Calculated properties

Q: What does MACE-MPA-0 (machine-learned potential) give for CuO4Zn3 [Cm, monoclinic]?
A: The G_H is 30.48 GPa, the E_Hill is 84.49 GPa, the Poisson's ratio ν_H in the Hill approximation is 0.386, the polycrystalline longitudinal sound velocity is 5.484 km/s, the transverse wave speed c_T in a polycrystalline solid is 2.364 km/s and the elastic Debye temperature θ_D is 344.3 K.

Task: estimate the PET-OMat-S (machine-learned potential) result for AsKMn [P4/nmm, tetragonal].
Answer: G_H 12.58 GPa, E_Hill 24.04 GPa, Poisson's ratio ν_H in the Hill approximation -0.045, polycrystalline longitudinal sound velocity 2.486 km/s, transverse wave speed c_T in a polycrystalline solid 1.795 km/s and elastic Debye temperature θ_D 200.4 K

Q: What does DFT-PBE give for AgF4Sc [R-3m, rhombohedral]?
A: The G_H is 17.62 GPa, the E_Hill is 48.85 GPa, the elastic tensor component C11 is 105.2 GPa, the elastic tensor component C12 is 71.89 GPa and the elastic tensor component C13 is 49.11 GPa.

Q: What does GFN1-xTB (tight binding) give for ordered Ga0.8Al0.2As [I-4m2, tetragonal]?
A: The G_H is 28.81 GPa, the E_Hill is 73.59 GPa, the Poisson's ratio ν_H in the Hill approximation is 0.277, the Vickers hardness (empirical model) is 4.350 GPa, the polycrystalline longitudinal sound velocity is 4.415 km/s and the transverse wave speed c_T in a polycrystalline solid is 2.451 km/s.

In experiments on Si (Fd-3m), the shear modulus is 64.1 GPa, the Young's modulus is 160 GPa (300 K, nominal value) and the Vickers hardness is 11.7 GPa (175 g load). In experiments on Si (diamond, Fd-3m), the Poisson's ratio is 0.22 (single crystal).
Task: estimate the GFN1-xTB (tight binding) result for hexagonal diamond Si [P63/mmc].
Answer: G_H 44.85 GPa, E_Hill 114.0 GPa, total energy with respect to the diamond structure 17.81 meV/atom, Poisson's ratio ν_H in the Hill approximation 0.271 and Vickers hardness (empirical model) 6.773 GPa

Task: estimate the PET-OMat-S (machine-learned potential) result for InGa2As3 [I-4m2].
Answer: G_H 31.15 GPa, E_Hill 78.64 GPa, elastic tensor component C11 103.3 GPa, elastic tensor component C12 22.17 GPa, elastic tensor component C13 40.56 GPa and elastic tensor component C33 83.07 GPa

Task: estimate the rSCAN result for As2Be2Mg [P-3m1, trigonal].
Answer: G_H 52.22 GPa, E_Hill 129.3 GPa, elastic tensor component C11 180.8 GPa, elastic tensor component C12 41.19 GPa and elastic tensor component C13 32.82 GPa

Task: estimate the PET-OMat-S (machine-learned potential) result for ordered Al0.2Sc0.8N [I4/m, tetragonal].
Answer: G_H 146.3 GPa, E_Hill 353.2 GPa, elastic tensor component C11 383.2 GPa, elastic tensor component C12 111.6 GPa, elastic tensor component C13 113.4 GPa and elastic tensor component C33 364.3 GPa

Q: What does PBE+D3(BJ) give for PtS2Se2Sn [P2/m, monoclinic]?
A: The G_H is 27.49 GPa, the E_Hill is 67.94 GPa and the Poisson's ratio ν_H in the Hill approximation is 0.236.

Q: What does PET-OMat-S (machine-learned potential) give for CoNiPtRu [Pmmm, orthorhombic] (remark: not the ground state)?
A: The G_H is 102.7 GPa and the E_Hill is 264.8 GPa.

When Ge (Fd-3m) is measured, the shear modulus is 54.8 GPa, the Young's modulus is 131.9 GPa (298 K), the Poisson's ratio is 0.278 (diamond cubic, 125 to 375 K), the Knoop hardness is 750 kgf/mm² (25 g load, orientation-dependent) and the longitudinal speed of sound is 5.32 km/s.
Q: What does GFN1-xTB (tight binding) give for diamond-cubic germanium?
A: The G_H is 33.02 GPa, the E_Hill is 85.50 GPa, the total energy per atom referenced to the hexagonal diamond (lonsdaleite) phase is -6.05 meV/atom, the Poisson's ratio ν_H in the Hill approximation is 0.295, the Vickers hardness (empirical model) is 4.986 GPa and the polycrystalline longitudinal sound velocity is 4.789 km/s.

Q: What does MACE-MPA-0 (machine-learned potential) give for Al4HfNbC5 [R3m]?
A: The G_H is 109.3 GPa, the E_Hill is 278.8 GPa, the elastic tensor component C11 is 390.9 GPa, the elastic tensor component C12 is 172.1 GPa, the elastic tensor component C13 is 111.0 GPa and the elastic tensor component C33 is 316.8 GPa.

Task: estimate the PET-OMat-S (machine-learned potential) result for Au3Ag3Sn2 [Pm].
Answer: G_H 8.31 GPa and E_Hill 24.03 GPa

Q: What does PET-MAD-S 1.6 (machine-learned potential) give for ordered Ba0.5Sr0.5Mg2As2 [P-3m1, trigonal]?
A: The G_H is 36.43 GPa, the E_Hill is 86.67 GPa, the elastic tensor component C11 is 94.05 GPa, the elastic tensor component C12 is 23.62 GPa, the elastic tensor component C13 is 23.65 GPa and the elastic tensor component C33 is 88.95 GPa.

Task: estimate the DFT-PBEsol result for LuScTa2O8 [P2].
Answer: G_H 65.34 GPa, E_Hill 172.9 GPa, Poisson's ratio ν_H in the Hill approximation 0.323, polycrystalline longitudinal sound velocity 5.502 km/s and transverse wave speed c_T in a polycrystalline solid 2.813 km/s

Task: estimate the SevenNet-0 (machine-learned potential) result for AlBiMg10 [C2, monoclinic].
Answer: G_H 7.84 GPa and E_Hill 22.04 GPa

Q: What does PET-OMat-S (machine-learned potential) give for As2Ga2InSb [P3m1, trigonal]?
A: The G_H is 27.91 GPa, the E_Hill is 70.42 GPa, the elastic tensor component C11 is 90.41 GPa, the elastic tensor component C12 is 30.74 GPa, the elastic tensor component C13 is 25.08 GPa and the elastic tensor component C33 is 99.91 GPa.

As measured, SnO2 (P42/mnm) has a shear modulus of 101.8 GPa (cassiterite (rutile structure), 298 K, isotropic average), a Young's modulus of 230 GPa (typical, dense ceramic), a C11 of 261.7 GPa (single crystal), a C12 of 177.2 GPa (single crystal), a C13 of 155.5 GPa (single crystal) and a C33 of 449.6 GPa (single crystal).
Task: estimate the rigid-ion Morse (force field) result for rutile SnO2 [P42/mnm].
Answer: G_H 116.7 GPa, E_Hill 296.1 GPa, elastic tensor component C11 302.2 GPa, elastic tensor component C12 188.1 GPa, elastic tensor component C13 131.4 GPa and elastic tensor component C33 421.6 GPa

Task: estimate the MEAM (force field) result for CoNi3 [Cmmm, orthorhombic].
Answer: G_H 95.01 GPa, E_Hill 246.8 GPa, Poisson's ratio ν_H in the Hill approximation 0.299, polycrystalline longitudinal sound velocity 6.103 km/s, transverse wave speed c_T in a polycrystalline solid 3.269 km/s and elastic Debye temperature θ_D 489.1 K

Q: What does PET-MAD-S 1.6 (machine-learned potential) give for Ge5Se6Sn [Pm, monoclinic]?
A: The G_H is 19.70 GPa and the E_Hill is 48.67 GPa.

Experimentally, Al (Fm-3m) has a shear modulus of 26 GPa (fcc), a Young's modulus of 71 GPa (350 K), a C11 of 106.8 GPa (single crystal, 300 K), a C12 of 62.6 GPa (single crystal, 293 K, ultrasonic) and a C44 of 28.34 GPa (single crystal, 300 K).
Q: What does PET-OMat-S (machine-learned potential) give for aluminium [Fm-3m, cubic] (started as I4/mmm)?
A: The G_H is 26.71 GPa, the E_Hill is 71.72 GPa, the elastic tensor component C11 is 104.4 GPa, the elastic tensor component C12 is 61.81 GPa, the elastic tensor component C44 is 31.09 GPa and the E − E_fcc is 0.00 meV/atom.

Task: estimate the MACE-MPA-0 (machine-learned potential) result for Co2Ni2Pt3Ru [P4mm, tetragonal].
Answer: G_H 102.3 GPa, E_Hill 266.9 GPa, elastic tensor component C11 406.6 GPa, elastic tensor component C12 121.3 GPa, elastic tensor component C13 179.4 GPa and elastic tensor component C33 288.6 GPa

In the lab, SrTiO3 (Pm-3m) shows a Young's modulus of 267 GPa. In the lab, SrTiO3 (perovskite, Pm-3m) shows a shear modulus of 116.78 GPa (298 K, Hill average of single-crystal elastic constants, ultrasonic pulse).
Q: What does MACE-MPA-0 (machine-learned potential) give for strontium titanium trioxide [R3m, rhombohedral]?
A: The G_H is 63.56 GPa, the E_Hill is 163.9 GPa, the elastic tensor component C11 is 271.5 GPa, the elastic tensor component C12 is 85.98 GPa, the elastic tensor component C13 is 55.67 GPa and the elastic tensor component C33 is 237.0 GPa.

Task: estimate the SevenNet-l3i5 (machine-learned potential) result for TiSi4C5 [R3m].
Answer: G_H 64.88 GPa, E_Hill 173.3 GPa, elastic tensor component C11 329.5 GPa, elastic tensor component C12 122.9 GPa, elastic tensor component C13 80.10 GPa and elastic tensor component C33 353.9 GPa

Q: What does PET-OMat-S (machine-learned potential) give for Ge2NiPd [P21/m, monoclinic]?
A: The G_H is 44.70 GPa, the E_Hill is 119.7 GPa, the Poisson's ratio ν_H in the Hill approximation is 0.339, the polycrystalline longitudinal sound velocity is 4.653 km/s, the transverse wave speed c_T in a polycrystalline solid is 2.295 km/s and the elastic Debye temperature θ_D is 309.8 K.

Task: estimate the DFT (LDA) result for ordered InSe0.5S0.5 [P-6m2, hexagonal].
Answer: G_H 16.14 GPa, E_Hill 41.38 GPa, elastic tensor component C11 76.62 GPa, elastic tensor component C12 25.85 GPa and elastic tensor component C13 14.83 GPa

Q: What does PET-OMAD-S (machine-learned potential) give for full-Heusler AlRu2Ti?
A: The G_H is 96.40 GPa, the E_Hill is 249.7 GPa, the elastic tensor component C11 is 336.4 GPa, the elastic tensor component C12 is 136.3 GPa, the elastic tensor component C44 is 94.04 GPa and the Poisson's ratio ν_H in the Hill approximation is 0.295.

Q: What does MACE-MPA-0 (machine-learned potential) give for O6SnSr2Ti [P4/mmm, tetragonal]?
A: The G_H is 94.28 GPa, the E_Hill is 235.1 GPa, the elastic tensor component C11 is 286.2 GPa, the elastic tensor component C12 is 86.16 GPa, the elastic tensor component C13 is 87.33 GPa and the elastic tensor component C33 is 300.6 GPa.

In the lab, CrN (Fm-3m) shows a Young's modulus of 400 GPa (298 K). In the lab, CrN (Fm-3m) shows a C11 of 540 GPa (film, X-ray diffraction strain analysis of a polycrystalline coating) and a Poisson's ratio of 0.22 (film).
Q: What does DFT (LDA) give for rock-salt CrN [Fm-3m] (remark: not the ground state; doubtful)?
A: The G_H is 119.5 GPa, the E_Hill is 320.1 GPa, the elastic tensor component C11 is 619.1 GPa, the elastic tensor component C12 is 187.4 GPa, the elastic tensor component C44 is 78.69 GPa and the Poisson's ratio ν_H in the Hill approximation is 0.339.

Q: What does PET-OMAD-S (machine-learned potential) give for CGe3 [P3m1, trigonal]?
A: The G_H is 30.49 GPa, the E_Hill is 82.67 GPa, the elastic tensor component C11 is 143.4 GPa, the elastic tensor component C12 is 49.73 GPa, the elastic tensor component C13 is 74.28 GPa and the elastic tensor component C33 is 194.1 GPa.

When FeMnNi (alloy, Fm-3m) is measured, the shear modulus is 76.1 GPa (293 K).
Task: estimate the MEAM (force field) result for FeMnNi [P3m1, trigonal].
Answer: G_H 55.25 GPa, E_Hill 149.1 GPa, elastic tensor component C11 261.6 GPa, elastic tensor component C12 126.5 GPa, elastic tensor component C13 109.5 GPa and elastic tensor component C33 264.1 GPa

Task: estimate the PET-OMAD-S (machine-learned potential) result for AlGaTi [I41md, tetragonal].
Answer: G_H 66.42 GPa, E_Hill 163.5 GPa, elastic tensor component C11 175.1 GPa, elastic tensor component C12 71.92 GPa, elastic tensor component C13 57.05 GPa and elastic tensor component C33 188.3 GPa